Calculations on spinel Ge₃N₄ with Hartree-Fock yield a lowest optical phonon at the zone centre (negative if imaginary) of 170.0 cm⁻¹.

Calculations on NTiZr₂ (Immm) with PET-MAD-S 1.6 (machine-learned potential) yield a lowest optical phonon at the zone centre (negative if imaginary) of 156.3 cm⁻¹.

Calculations on Ga3TeSe2 (Cm) (-0.5% biaxial strain in the (001) plane) with PET-OMAD-S+D3(BJ) (machine-learned potential) yield a lowest optical phonon at the zone centre (negative if imaginary) of 43.52 cm⁻¹.

With rVV10, we obtain for PbS₂Sn (Pm) (remark: doubtful: the cells may differ in a second way, such as a distortion that only some of them made, so their differences needn't come from the stated change) a lowest optical phonon at the zone centre (negative if imaginary) of 36.17 cm⁻¹, a mean lattice thermal conductivity at 300 K of 1.320 W/(m K) and a mean lattice thermal conductivity at 300 K with a single isotope of each element of 1.324 W/(m K). Experiment gives PbS2Sn (alloy, Pnma) a thermal conductivity of 0.4 W/(m K) (95% dense, 295 K, laser flash).

With HSE03, we obtain for FeRh₂Ti₃ (P4/mmm) (remark: doubtful: the cells may be in different spin or electronic states, so their differences needn't come from the stated change) a lowest optical phonon at the zone centre (negative if imaginary) of 45.26 cm⁻¹.

Calculations on KB2NbO6 (R-3) with DFT-PBEsol yield a lowest optical phonon at the zone centre (negative if imaginary) of 109.8 cm⁻¹, a mean electronic relative permittivity of 3.672, a long-wavelength refractive index (mean over directions) of 1.916 and a birefringence (extraordinary less ordinary index) of -0.373.

Calculations on As₂La₃S (Immm) with DFT-PBEsol yield a lowest optical phonon at the zone centre (negative if imaginary) of 90.72 cm⁻¹.

With DFT (r2SCAN), we obtain for Cd3ZnS4 (P-43m) a lowest optical phonon at the zone centre (negative if imaginary) of 54.50 cm⁻¹, a mean lattice thermal conductivity at 300 K of 11.06 W/(m K) and a mean lattice thermal conductivity at 300 K with a single isotope of each element of 11.70 W/(m K).

Calculations on MgTiAuZn (F-43m) with PET-OMat-S (machine-learned potential) yield a lowest optical phonon at the zone centre (negative if imaginary) of 96.25 cm⁻¹.

With DFT-PBEsol, we obtain for ordered Sr₀.₅Ca₀.₅Se₃ (P-4) (on the lattice of SrCaS6) a lowest optical phonon at the zone centre (negative if imaginary) of 75.49 cm⁻¹.

Calculations on TiNb3C3 (R3m) with MACE-MPA-0 (machine-learned potential) yield a lowest optical phonon at the zone centre (negative if imaginary) of 92.25 cm⁻¹.

With hybrid DFT (HSE06), we obtain for RbSiH2 (C2) a lowest optical phonon at the zone centre (negative if imaginary) of 52.43 cm⁻¹.

With MACE-MPA-0 (machine-learned potential), we obtain for N₂O₃Y₄ (C2/m) a lowest optical phonon at the zone centre (negative if imaginary) of 93.91 cm⁻¹.

Calculations on CuGeZn (F-43m) with AM05 yield a lowest optical phonon at the zone centre (negative if imaginary) of 149.0 cm⁻¹.

With SevenNet-l3i5+D3(BJ) (machine-learned potential), we obtain for Cu₂LaLuO₄ (P-3m1) a lowest optical phonon at the zone centre (negative if imaginary) of 25.29 cm⁻¹.

With DFT-PBEsol, we obtain for CsCuK₄O₂Se (P4/mmm) a lowest optical phonon at the zone centre (negative if imaginary) of 50.75 cm⁻¹.

With MACE-MPA-0 (machine-learned potential), we obtain for Pb₅S₂Se₂Te (R3m) (+2% uniaxial strain along [0001]) a lowest optical phonon at the zone centre (negative if imaginary) of 11.58 cm⁻¹.

With DFT-PBEsol, we obtain for CaPtWO6 (P312) a lowest optical phonon at the zone centre (negative if imaginary) of 105.4 cm⁻¹, a mean electronic relative permittivity of 5.491, a long-wavelength refractive index (mean over directions) of 2.343 and a birefringence (extraordinary less ordinary index) of -0.621.

Calculations on AuInSe₂ (R3m) with PET-MAD-S 1.6 (machine-learned potential) yield a lowest optical phonon at the zone centre (negative if imaginary) of -36.81 cm⁻¹.

Calculations on CsKNaSb (P-3m1) (-4.5% uniaxial strain along [11-20]) with hybrid DFT (HSE06) yield a lowest optical phonon at the zone centre (negative if imaginary) of 32.57 cm⁻¹.

Calculations on CuNbNi₆ (Cmmm) (at 8 GPa) with hybrid DFT (HSE06) yield a lowest optical phonon at the zone centre (negative if imaginary) of 66.51 cm⁻¹.

With MACE-MPA-0 (machine-learned potential), we obtain for CuGaCl4 (I-4) a lowest optical phonon at the zone centre (negative if imaginary) of 43.89 cm⁻¹.

With HISS, we obtain for RhSn₂ (I4/mcm) (-1% biaxial strain in the (001) plane) a lowest optical phonon at the zone centre (negative if imaginary) of 103.4 cm⁻¹.

With rVV10, we obtain for InTe (P-6m2) a lowest optical phonon at the zone centre (negative if imaginary) of 17.92 cm⁻¹.